First-principles data

Task: estimate the PBEsol result for Co$_{3}$Ni$_{4}$ (I4/mmm) (+2.4% uniaxial strain along [001]).
Answer: magnetic moment per atom 1.04 Bohr magnetons per atom

Q: What does MACE-MPA-0 (machine-learned potential) give for FeCo$_{6}$Ga$_{3}$ (P2$_{1}$/m)?
A: The bulk modulus B$_{0}$ is 182 GPa.

Task: estimate the r2SCAN result for VTaSiC$_{3}$ (P3m1) (+0.5% uniaxial strain along [1-100]).
Answer: V/N 12.0 Å³/atom

Task: estimate the PBEsol+DMFT result for Ti$_{5}$Pd$_{2}$ (I4/mmm).
Answer: maximum PM-phase persistent d-shell moment 0.267 μB, max. instantaneous d moment 1.688 μB and quasi-particle mass in units of the bare band mass 1.233

Task: estimate the r²SCAN+rVV10 result for BiSb$_{3}$Se$_{3}$ (R$\bar{3}$m).
Answer: theoretical bandgap energy 0.00 eV

Task: estimate the PBEsol result for Pb$_{3}$Mg$_{2}$S$_{4}$Se (R3m).
Answer: theoretical direct gap E$_{g}$,dir 0.672 eV

Task: estimate the HSE06+D3 result for C$_{6}$H$_{10}$Cl$_{4}$N$_{4}$Sn (P$\bar{1}$) (at 1 GPa).
Answer: theoretical bandgap energy 2.43 eV

Q: What does PBEsol give for CdInAlSe$_{4}$ (I$\bar{4}$)?
A: The average electron effective mass is 0.15 m_0.

Q: What does PBEsol give for Li$_{3}$MoO$_{3}$H$_{3}$ (R3)?
A: The C$_{33}$ is 69.32 GPa, the C$_{44}$ is 16.41 GPa, the isotropic Poisson ratio (VRH) is 0.288, the aggregate compressional wave velocity V$_{P}$ is 5.329 km s⁻¹, the polycrystalline transverse sound velocity is 2.909 km s⁻¹ and the θ$_{D}$ from elastic constants is 451.5 K.

Task: estimate the PBEsol+DMFT result for TiIrCuAl5 (P3m1).
Answer: maximum PM-phase persistent d-shell moment 0.215 μB, max. instantaneous d moment 1.690 μB and quasi-particle mass in units of the bare band mass 1.119

Q: What does r2SCAN give for SnGe5Se5Te (P3m1)?
A: The average electron effective mass is 0.26 m_0.

Q: What does MS1 give for Sn4SiGe3 (R3m)?
A: The ΔH$_{f}$ is 0.13 eV/atom.

Task: estimate the rigid-ion Morse (force field) result for strontium oxide (Pm$\bar{3}$m).
Answer: V/N 14.9 Å³/atom
Experimentally, SrO (Fm-3m) has a volume of 17.18 Å³/atom (diffraction).

Task: estimate the PBEsol result for LaSc$_{3}$As$_{4}$ (Cmmm).
Answer: ΔH$_{f}$ -1.38 eV/atom

Task: estimate the r2SCAN result for Cr$_{3}$FeCo$_{4}$ (I4/mmm) (remark: doubtful: the cell isn't fully relaxed).
Answer: magnetic moment per atom 0.53 Bohr magnetons per atom

Task: estimate the r2SCAN result for PdCu$_{4}$Ga (F$\bar{4}$3m).
Answer: V/N 12.8 Å³/atom